[MS2] ScRbTe2 (P63/mmc, hexagonal), +0.8% equibiaxial strain in (0001): mean atomic volume = 34.5 Å³ per atom
[r2SCAN meta-GGA] Ga2Ag2STe3 (C2, monoclinic), under an applied pressure of 3 GPa: mean atomic volume = 26.4 Å³ per atom
[HSE06+D3(BJ)] WMoS2Se2 (Cm, monoclinic): mean atomic volume = 17.8 Å³ per atom
[GGA-PBEsol] GaPdSrBa (R3m, rhombohedral): mean atomic volume = 34.8 Å³ per atom
[PET-MAD-S 1.6 (machine-learned potential)] Re3Si4 (I4/mmm, tetragonal), under an applied pressure of 16 GPa: mean atomic volume = 12.3 Å³ per atom
[GGA-PBEsol] AgCsTe (P-6m2, hexagonal): mean atomic volume = 36.0 Å³ per atom
[r²SCAN+SOC] AgIn3Au2 (P-4m2, tetragonal): mean atomic volume = 22.7 Å³ per atom
[rVV10] I4BrCl (C2): mean atomic volume = 38.4 Å³ per atom
[HSE12s] GePb5C2 (R3m, rhombohedral): mean atomic volume = 25.0 Å³ per atom
[HSE06 hybrid DFT] WMnF6 (R-3, rhombohedral): mean atomic volume = 16.0 Å³ per atom
[SOGGA] Al5As3O3 (Pmm2, orthorhombic): mean atomic volume = 19.1 Å³ per atom
[HSE06 hybrid DFT] InGa2NAs2 (Imm2, orthorhombic): mean atomic volume = 19.9 Å³ per atom
[GGA-PBEsol] CaBa (P4/mmm, tetragonal): mean atomic volume = 49.6 Å³ per atom
[PET-OMat-S (machine-learned potential)] K2PtS2 (Immm), +3% biaxial strain in the (010) plane: mean atomic volume = 26.0 Å³ per atom; vs observed: unstrained K2PtS2 (Immm): volume 23.82 Å³/atom (diffraction)
[optB88-vdW] CsClF6 (R-3, rhombohedral): mean atomic volume = 16.7 Å³ per atom
[r2SCAN meta-GGA] Cu4K4SeS3 (Imm2, orthorhombic), +1.2% equibiaxial strain in (010): mean atomic volume = 22.5 Å³ per atom
[PET-OMat-S (machine-learned potential)] MnCrNb2 (Fm-3m, cubic), +2% uniaxial strain parallel to [001]: mean atomic volume = 14.8 Å³ per atom
[PET-MAD-S 1.6 (machine-learned potential)] Al4In2AsP3Sb2 (C2, monoclinic): mean atomic volume = 25.3 Å³ per atom
[vdW-DF3-opt1] hcp aluminum, -0.8% uniaxial strain parallel to [0001]: mean atomic volume = 16.4 Å³ per atom; vs observed: unstrained Al (Fm-3m): volume 16.41 Å³/atom (diffraction)
[TM] AlCd2AgTe4 (I-42m, tetragonal), +3% equibiaxial strain in (001): mean atomic volume = 32.4 Å³ per atom
[MS1] CuAuGaBO4 (I-4): mean atomic volume = 10.7 Å³ per atom
[rVV10] PtZrS4 (Cm, monoclinic): mean atomic volume = 20.6 Å³ per atom
[r2SCAN meta-GGA] SrNi2As2 (I4/mmm), -1.5% biaxial strain in the (100) plane: mean atomic volume = 17.8 Å³ per atom
[HSE06+D3(BJ)] GePSe (P-1, triclinic): mean atomic volume = 21.9 Å³ per atom
[DFT-LDA] SrFe2PAs (I4mm): mean atomic volume = 16.2 Å³ per atom
[r2SCAN meta-GGA] AuSr2Sb (Fm-3m, cubic): mean atomic volume = 30.7 Å³ per atom
[GFN1-xTB (tight binding)] 4H-SiC (P63mc), at 10 GPa: mean atomic volume = 10.8 Å³ per atom; vs observed: SiC (R3m) at ambient pressure: volume 10.36 Å³/atom (diffraction)
[r²SCAN+SOC] AlInB2Sb3P (Pmm2, orthorhombic): mean atomic volume = 22.5 Å³ per atom
[HSE06 hybrid DFT] Na2K2GeO4 (C2/m, monoclinic): mean atomic volume = 14.5 Å³ per atom
[GGA-PBEsol] Mo5Ta2 (I4/mmm, tetragonal): mean atomic volume = 15.9 Å³ per atom
[GGA-PBEsol] AlInLi2Se2S2 (C2, monoclinic): mean atomic volume = 22.5 Å³ per atom
[r2SCAN meta-GGA] LaCa2Se3 (C2/m, monoclinic): mean atomic volume = 26.9 Å³ per atom